We ran r²SCAN on LaZnGa [Imm2] and found that its density of states within about 0.2 eV of the Fermi level is 0.479 states/eV per atom.
We ran mBEEF on Ga2TiF8 [C2/m, monoclinic] and found that its computed band gap is 2.60 eV.
When AlGaS2Te [P43] is calculated with WC (remark: doubtful: it includes the strain energy of another functional's geometry), the energy relative to the Pmm2 order is 0.284 meV/atom.
We ran DFT-LDA on RbPbI3 [R-3c] (remark: doubtful: it includes the strain energy of another functional's geometry) and found that its formation energy is -1.24 eV per atom.
We ran GGA-PBEsol on AlPt2Ti [P4/mmm, tetragonal] (biaxial ε∥ = -1%, (001) plane) and found that its lowest optical phonon at the zone centre (negative if imaginary) is 79.40 cm⁻¹.
When a freestanding sheet of ZrHfS2Te2 (uniaxial ΔL/L0 = +1.5% along the in-plane direction orthogonal to a shortest lattice vector) is calculated with CHGNet 0.3.0 (machine-learned potential), the lowest optical phonon at the zone centre (negative if imaginary) is -30.92 cm⁻¹.
When In3PtPd2Ti3 [P-62m, hexagonal] (+2.4% [0001] uniaxial strain) is calculated with HISS, the density of states within about 0.2 eV of the Fermi level is 0.257 states/eV per atom and the largest spin moment on one atom is 1.064 μB.
When Ba2BiSbO6 [R-3] (-1% biaxial strain in the (0001) plane) is calculated with HSE, the strain normal to the (0001) plane is 1.016 %.
We ran GGA-PBEsol on Ga3PtAg3Ge2 [P-62m, hexagonal] and found that its formation energy is -0.02 eV per atom.
We ran MACE-MPA-0 (machine-learned potential) on Rb2KCu3As2 [R-3m] (remark: without LO-TO splitting) and found that its highest zone-center phonon frequency is 275 cm⁻¹.
We ran MACE-MPA-0 (machine-learned potential) on V2Cr2C3 [C2/m] (+1.5% biaxial strain in the (001) plane) and found that its volume is 9.7 Å³ per atom.
We ran GGA-PBEsol on GdCsS2 [R-3m, rhombohedral] and found that its largest spin moment on one atom is 6.892 μB.
We ran OFR2 on SrBiF6 [R-3m] (at 8 GPa) and found that its volume is 13.3 Å³ per atom.
We ran r²SCAN on CdPb4Se3Te2 [R-3m, rhombohedral] and found that its mean electron effective mass is 0.20 electron masses.
When unstrained AlAgO2 (P63/mmc) is measured, the volume is 11.09 Å³/atom (diffraction). We ran GGA-PBEsol on alpha-AlAgO2 (+1.5% [11-20] uniaxial strain) and found that its volume is 11.1 Å³ per atom.
We ran DFT-LDA on R-Nb2O5 [C2/m, monoclinic] (+2.4% [001] uniaxial strain) and found that its energy relative to the unstrained cell is 5.656 meV/atom and its uniaxial stress, positive in tension is 5.263 GPa.